We ran PBEsol on a 2D sheet of Sc2Sb2STe5 (remark: doubtful) and found that its ionization potential (IP) is 5.11 eV. When a (100)-oriented In4GaP5 surface (I-4m2) (8.2 Å thick layer) is calculated with PBEsol, the ionization potential (IP) is 5.21 eV. We ran r2SCAN on the (100) surface of BaPb2F5I (P4/nmm) (6.0 Å film) and found that its ionization potential (IP) is 6.85 eV. When vanadium at the platinum position (next to 3 Se and 3 Te) in a sheet of Pt3Se4Te2 (sublattice concentration 1/9) is calculated with HSE06 (remark: doubtful), the ionization potential (IP) is 5.17 eV. When a 2D sheet of HgBr2 (P-3m1) (2 ML) is calculated with r²SCAN+D3(BJ), the ionization potential (IP) is 7.25 eV. We ran MS-PBEl on a (110)-oriented InGaSb2 surface (I-42d) (6.7 Å thick layer) and found that its ionization potential (IP) is 4.61 eV. We ran r2SCAN on a (10-11)-oriented ZnBi2O6 surface (P-31m) (9.7 Å thick layer) and found that its ionization potential (IP) is 7.60 eV. When a 2D sheet of MoReS4 (Cm) (1 layer thick) is calculated with r²SCAN+rVV10+SOC, the ionization potential (IP) is 4.95 eV. We ran TM on the (010) surface of TlTaSe3 (Pnma) (7.2 Å film) and found that its ionization potential (IP) is 5.63 eV. We ran HSE06+D3 on a sheet of BaBi2O4 (R-3m) (2 layers) and found that its ionization potential (IP) is 4.99 eV. When a (10-11)-oriented ilmenite-type CaSnO3 surface (13.6 Å thick layer) is calculated with TM, the ionization potential (IP) is 5.05 eV. Experiment gives CaSnO3 (Pnma) an ionisation energy of 8.207 eV (film, 17 nm, in situ UPS). When Se substituting for S in a sheet of InBiS (1 in 12) is calculated with HSE06, the ionization potential (IP) is 5.16 eV. When the (11-20) surface of Pb3SnO6 (R-3) (11.9 Å film) is calculated with r2SCAN, the ionization potential (IP) is 5.45 eV. When a (100)-oriented LiAgSO4 surface (I-4) (12.7 Å thick layer) is calculated with HSEsol, the ionization potential (IP) is 8.00 eV. When a (100)-oriented KLi2As surface (Pmmn) (8.9 Å thick layer) is calculated with PBEsol, the ionization potential (IP) is 3.53 eV. When the (100) surface of CaMgSi2P4 (I-4) (12.6 Å film) is calculated with r2SCAN, the ionization potential (IP) is 5.48 eV. When a 2D sheet of MgSn3O4 (I4mm) (1 layer thick) is calculated with LDA (remark: doubtful), the ionization potential (IP) is 3.66 eV. When a (110) film of AgBr (about 14 Å thick, with Rb for the outermost Ag) is calculated with PBEsol, the ionization potential (IP) is 1.97 eV. When the (001) surface of tolovkite (IrSbS) (15.1 Å thick layer) is calculated with PBEsol, the ionization potential (IP) is 4.99 eV. When a (001)-oriented KBr3 surface (P-1) (7.0 Å thick layer) is calculated with WC, the ionization potential (IP) is 5.87 eV. We ran PBEsol on a (100)-oriented Cd2Zn3S4Se surface (Imm2) (3.9 Å thick layer) and found that its ionization potential (IP) is 5.86 eV. When a (001)-oriented HfS2 surface (Fd-3m) (7.7 Å thick layer) is calculated with r²SCAN+D3(BJ), the ionization potential (IP) is 5.99 eV. When a (010)-oriented PbSnSTe surface (Cm) (6.4 Å thick layer) is calculated with r²SCAN+rVV10, the ionization potential (IP) is 4.57 eV. We ran LDA on the (100) surface of Tl5BiSe4 (C2/m) (8.4 Å film) and found that its ionization potential (IP) is 4.56 eV. When a 2D sheet of SnWMoS6 (Cm) (2 ML) is calculated with rVV10 (remark: doubtful), the ionization potential (IP) is 5.74 eV. We ran HSE06 on a (11-20)-oriented SrRuFeO6 surface (P312) (5.0 Å thick layer) and found that its ionization potential (IP) is 7.05 eV. When the (100) surface of Rb2CaCl2I2 (I4/mmm) (10.6 Å film) is calculated with HSE06, the ionization potential (IP) is 6.25 eV. When a (11-20)-oriented Cd4ZnSe2Te3 surface (R3m) (8.8 Å thick layer) is calculated with HSE12, the ionization potential (IP) is 6.15 eV. We ran LDA on the (010) surface of Bi3InS6 (P21/m) (6.0 Å film) and found that its ionization potential (IP) is 5.69 eV. We ran TM on a (001)-oriented BaAu2SiSe4 surface (I222) (8.2 Å thick layer) and found that its ionization potential (IP) is 5.42 eV. When a (11-20)-oriented SrGaSiH surface (P3m1) (8.3 Å thick layer) is calculated with HSE06, the ionization potential (IP) is 4.22 eV. We ran GAM on a (100)-oriented InAsO4 surface (I4_1/amd) (10.3 Å thick layer) and found that its ionization potential (IP) is 7.68 eV.